NaCsF2 (#129) / DD-r²SCANH with spin-orbit coupling / theoretical band gap 10.96 eV
Be4As2Te (#119) / r²SCAN+rVV10 / theoretical band gap 1.08 eV
PtRb2SbAs (#62) / HSE06 / theoretical band gap 1.68 eV
AuYbSb (#186) / r2SCAN / theoretical band gap 0.00 eV
Li2SiF6 (#18) / DD-r²SCANH / theoretical band gap 15.37 eV
Co2AsO5H (#58) / r²SCAN+U / theoretical band gap 2.55 eV
In2MgPo4 (#74) / HSE06 / theoretical band gap 0.00 eV
YKFr2Cl6 (#225) / HSE06 / theoretical band gap 6.22 eV
WOCl3 (#2) / r²SCAN+rVV10 / theoretical band gap 0.80 eV
LuGeSbO6 (P312) / HSE06 / theoretical band gap 5.40 eV
CoBaO2 (#14) / r²SCAN+U / theoretical band gap 2.55 eV
SrBaS4 (#12) / HSE06 / theoretical band gap 2.78 eV
Sr-åkermanite (Sr2MgSi2O7) (P-421m) / r2SCAN / theoretical band gap 5.26 eV [observed: optical gap 7.29 eV (powder, 10 K, host exciton peak in synchrotron VUV excitation spectrum)]
SnSr3Se4 (#36) / HSE06 / theoretical band gap 1.24 eV
Ba2Rb2Te3 (#199) / an optimally tuned hybrid with spin-orbit coupling / theoretical band gap 3.44 eV
VFe3Li2O8 (#44) / HSE06 / theoretical band gap 2.91 eV
Zr4I5Br3 (#6) / HSEsol / theoretical band gap 0.81 eV
L21 GaCoFe2 (#225) / r2SCAN / theoretical band gap 0.00 eV
AuTlI3 (#14) / HSE06 / theoretical band gap 0.61 eV
Y2Zn3N4 (P3m1) / HSE06 / theoretical band gap 1.99 eV
TlAgB2Se4 (P2/m) / HSE06 / theoretical band gap 0.97 eV
NdO2H2Cl (#11) / r2SCAN (remark: 4f levels left out) / theoretical band gap 5.45 eV
BiScO3 (C2/c) / HSE06 / theoretical band gap 3.89 eV
BaCdO2 (Pnma) / HSE06 / theoretical band gap 2.28 eV